Simulation summary

[HSE06] Ba2HgMoO6 [Fm-3m]: calculated smallest direct gap = 3.588 eV
[r²SCAN] eta-Sn4Au [Ccce, no. 68], under biaxial strain of -1% in the (001) plane: longest Sn–neighbour distance in the first coordination sphere = 3.051 Å, lattice strain perpendicular to the (001) planes = 0.786 %
[r2SCAN-L] SnAgPd2 [Pmmm, no. 47] (remark: doubtful: it includes the strain energy of another functional's geometry): enthalpy of formation = -0.27 eV atom⁻¹
[r2SCAN+D3(BJ)] C12H12N2Te2 [P-1, no. 2], +2.4% [001] uniaxial strain, lateral dimensions fixed: nearest-neighbor distance averaged over all atoms = 1.218 Å, shortest H–neighbor distance in the first coordination shell = 1.082 Å, longest H–neighbour distance in the first coordination sphere = 1.095 Å
[HSE06] GaPtLaSi [Cmcm, no. 63]: enthalpy of formation = -1.12 eV atom⁻¹
[r²SCAN] NiK3O2 [P42/mnm, no. 136], under biaxial strain of -3% in the (110) plane (remark: doubtful: the average over energy may be far from the value at the Fermi level itself, and can even change the other way): density of states N(E) averaged over approximately EF ± 0.4 eV = 0.467 states/eV per atom
[HSE06] Mn3WTe8 [R-3m, no. 166]: calculated band gap Eg = 0.00 eV
[r²SCAN] GeSi5 [C222, no. 21], +3% equibiaxial strain in (001), other strain components zero: calculated band gap Eg = 0.55 eV
[LAK] K2NiF4-type SnSr2O4 [I4/mmm, no. 139], at p = 6 GPa: calculated smallest direct gap = 4.493 eV; vs lab value: SnSr2O4 (Cmce) at ambient pressure: optical gap = 4.6 eV (roughly, at an unstated temperature, by optical absorption)
[r²SCAN] V3B4 [Immm, no. 71], at p = 4 GPa: calculated band gap Eg = 0.00 eV
[r²SCAN] D022 Pt3V, collinear AFM, moments changing sign from one (101) plane to the next: net magnetization = 0.00 μB per atom; vs lab value: Pt3V (I4/mmm): saturation moment per atom = 0.025 μB (4.2 K, high-field magnetization to 150 kOe)
[HISS] Ir3Co [I4/mmm, no. 139], using the CoPt3 cell parameters: density of states N(E) averaged over approximately EF ± 0.2 eV = 0.419 states/eV per atom, spin polarization ratio near the Fermi energy = 0.35 %, largest local spin magnetic moment μ_spin = 2.516 Bohr magnetons
[GLLB-SC] wurtzite ZnSe, -2.25% [1-100] uniaxial strain, lateral dimensions fixed: calculated band gap Eg = 2.24 eV; vs lab value: unstrained ZnSe (wurtzite, P63mc): band gap = 2.8 eV
[r²SCAN] IrCu3Al6 [P3m1]: atomic volume = 14.9 Å3/atom
[r2SCAN-L] IrCuO4 [Cmmm]: net magnetization = 0.19 μB per atom
[PBEsol] Pt2Si [P63/mmc, no. 194]: atomic volume = 14.6 Å3/atom; vs lab value: Pt2Si (I4/mmm): volume = 15.49 Å³/atom (diffraction)
[r2SCAN+D3(BJ)] C2H6Cd [P21/c, no. 14]: atomic volume = 10.0 Å3/atom; vs lab value: volume = 11.16 Å³/atom (150 K, diffraction)
[HSE06] Ru8Si [I4/mmm, no. 139], +2.4% [110] uniaxial strain, lateral dimensions fixed: calculated band gap Eg = 0.00 eV
[RPA@r2SCAN] ZnPdY2O6 [R-3, no. 148]: enthalpy of formation = -2.38 eV atom⁻¹
[GFN1-xTB (tight binding)] ZrNb3Se8 [R-3m], -2.4% biaxial strain in the (0001) plane (remark: doubtful: it relaxed to a cell whose proportions differ from the given one's by over 8%): atomic volume = 18.6 Å3/atom
[PET-OMat-S (machine-learned potential)] Ta2Ge [I4/mmm, no. 139]: atomic volume = 17.3 Å3/atom
[evGW0@r2SCAN] Xe [Im-3m, no. 229]: calculated band gap Eg = 10.22 eV; vs lab value: Xe (solid): band gap = 9.3 eV (at normal density)
[r²SCAN] Sn2NiCu2Ag3 [R3m, no. 160], at p = 4 GPa: atomic volume = 15.7 Å3/atom
[HSE06] Ni5In2Bi [I4/mmm] (remark: doubtful: it includes the strain energy of another functional's geometry): enthalpy of formation = 0.04 eV atom⁻¹